crystal & space group & case & experiment & theory & remark & result \\
\hline
ZnAgAu$_2$ & P4/mmm, #123 & Ag$_{\mathrm{Au}}^{0}$ defect, cell size N$_{atoms}$ = 32 & - & r2SCAN+SOC & - & DOS near E$_F$ (about ±0.4 eV) 0.255 states/eV per atom \\
CaRb$_2$Br$_4$ & C2/m, #12 & - & - & PBEsol & - & lowest ω$_{opt}$(Γ) (< 0 if imaginary) 42.19 1/cm \\
Zr3Se2Te4 & P-3m1 & neutral Zr vacancy (next to 6 Te), 36-atom cell & - & rVV10 & - & DOS near E$_F$ (about ±0.4 eV) 0.442 states/eV per atom \\
SnGa$_4$Ca$_2$Ge & Cmmm, #65 & - & - & AM05 & - & DOS near E$_F$ (about ±0.4 eV) 0.437 states/eV per atom \\
CuSiO$_3$ & Pmma, #51 & As$_{\mathrm{O}}$ defect (2-fold site), 1/24 substitution & undoped CuSiO3 (dehydrated dioptase, R-3): band gap 3.52 eV (powder, 300 K, UV-VIS reflectance) & HSE06+D3(BJ) & not the ground state & calculated widest DOS gap near the Fermi level E$_F$ 1.785 eV; calculated E$_{gap}$ (HOMO-LUMO) 1.785 eV; total spin magnetic moment of the cell 9 μB; largest on-site spin moment 0.801 μB \\
Ba2Ag & - & (100) film, about 12 Å thick, with Cu for the outermost Ag & - & HSE06 & - & WF 2.6 eV \\
Sc2O & - & (101) film, about 12 Å thick, with Lu for the outermost Sc & - & HSE06 & - & calculated band gap 0.0 eV \\
Sr2NiCu3Si2 & P3m1 & (11-20) surface, 4.1 Å film & - & HSE06 & - & DOS near E$_F$ (about ±0.2 eV) 0.430 states/eV per atom \\
MgCs$_4$P$_2$ & R$\bar{3}$m, #166 & - & - & PBEsol & - & cell volume per atom 44 Å³/atom \\
BaNa$_2$SiSe$_4$ & I$\bar{4}$2m, #121 & - & - & PBEsol & - & formation energy from the elements -1.2 eV atom⁻¹ \\
MoNb$_4$ & I4/m, #87 & (110) face, 15.4 Å thin film & - & LDA & - & WF 3.4 eV \\
Ni$_2$HfSi$_2$ & I4/mmm, #139 & Li$_{\mathrm{Ni}}$ defect, 1/10 substitution & - & HSE06 & - & substitution energy 0.9 eV \\
Al$_2$AuMg$_8$ & Immm, #71 & V$_{\mathrm{Au}}^{0}$ defect, cell size N$_{atoms}$ = 44 & - & PBEsol & - & DOS near E$_F$ (about ±0.4 eV) 0.366 states/eV per atom \\
GaAl3N3As & P3m1 & (11-20) surface, 8.2 Å film & - & PBEsol & - & surface formation energy 0.8 J/m² \\
Al$_3$Ni$_2$PdHf$_3$ & P$\bar{6}$2m, #189 & (10$\bar{1}$0) face, 12.0 Å thin film & - & r2SCAN+rVV10 & doubtful: it includes the strain energy of another functional's geometry & surface formation energy 2.6 J/m² \\
SnInAu$_2$Ba & I$\bar{4}$m2, #119 & (100) face, 4.6 Å thin film & - & HSEsol & doubtful & DOS near E$_F$ (about ±0.2 eV) 0.461 states/eV per atom \\
NbMo3S2Se6 & P3m1 & neutral S vacancy (site 1 of 2), 36-atom cell & - & rMS-RPBEl & - & DOS near E$_F$ (about ±0.4 eV) 0.294 states/eV per atom \\
AlPd$_2$ScSr & I$\bar{4}$m2, #119 & Sn$_{\mathrm{Al}}$ defect, 1/5 substitution & - & r²SCAN & - & substitution energy -0.1 eV \\
GaMg & Cmcm, #63 & Pb$_{\mathrm{Mg}}$ defect, 1/12 substitution & - & vdW-DF-cx & - & DOS near E$_F$ (about ±0.4 eV) 0.308 states/eV per atom \\
AgAuSnS2Te & Cc & - & - & PBEsol & - & cell volume per atom 26 Å³/atom \\
Nb$_4$N$_5$ & I4/m, #87 & B$_{\mathrm{N}}$ defect (4-fold site), 1/20 substitution & - & HSE06 & - & DOS near E$_F$ (about ±0.4 eV) 0.148 states/eV per atom \\
Al$_2$GaCu$_8$ & P$\bar{1}$, #2 & (100) face, 10.6 Å thin film & - & PET-MAD-S 1.6 (machine-learned potential) & - & surface formation energy 1.8 J/m² \\
GaZr$_4$Sb & P4/mcc, #124 & V$_{\mathrm{Ga}}^{0}$ defect, 24-atom supercell, elemental reference states & - & r²SCAN & - & energy of formation 3.2 eV \\
CdZnGe$_2$P$_2$As$_2$ & C2, #5 & - & - & AM05 & doubtful: it includes the strain energy of another functional's geometry & E$_{mix}$ (ref. CdGePAs and ZnGePAs, both C2) 9.065 meV/atom \\
Fe$_5$Sb$_2$As$_2$ & Imm2, #44 & - & - & PBEsol & - & DOS near E$_F$ (about ±0.4 eV) 0.864 states/eV per atom; degree of spin polarisation around E$_F$ -25.28 %; largest on-site spin moment 2.101 μB; E$_{mix}$ (ref. Fe$_5$Sb$_4$ and Fe$_5$As$_4$, both Imm2) 73.12 meV/atom \\
BiLu$_2$O$_2$ & I4/mmm, #139 & (101) face, 7.2 Å thin film & - & r²SCAN & - & DOS near E$_F$ (about ±0.2 eV) 0.201 states/eV per atom \\
La6RhZn2 & P-62m & neutral Rh interstitial, 27-atom cell, from the pure elements & - & AM05 & doubtful: it includes the strain energy of another functional's geometry & energy of formation -1.2 eV \\
tetragonal spinel GeCu$_2$O$_4$ & - & Si$_{\mathrm{Ge}}$ defect, 1/4 substitution & - & r²SCAN & - & unit-cell parameter a 5.531 Å; unit-cell edge length c 9.818 Å; average distance from the dopant site to its 4 nearest neighbors 1.648 Å; relative change in mean atomic volume -1.000 % \\
ScRh6As4 & P-6m2 & neutral Rh vacancy (4-fold site), 33-atom cell, from the pure elements & - & optPBE-vdW & doubtful: it includes the strain energy of another functional's geometry & energy of formation 0.3 eV \\
Nb2MoN3 & P-6m2 & neutral Mo vacancy, 48-atom cell, from the pure elements & - & TM & doubtful: it includes the strain energy of another functional's geometry & energy of formation -0.5 eV \\
AuCu3-type Ir$_3$U & - & (111) face, 9.2 Å thin film & - & r2SCAN+SOC & - & DOS near E$_F$ (about ±0.2 eV) 1.213 states/eV per atom \\
WO$_3$ & P$\bar{4}$2$_1$m, #113 & Al$_{\mathrm{W}}$ defect, 1/8 substitution & undoped WO3 (monoclinic, P21/c): band gap 2.8 eV & TASK & - & calculated widest DOS gap near the Fermi level E$_F$ 1.690 eV; calculated E$_{gap}$ (HOMO-LUMO) 0.421 eV \\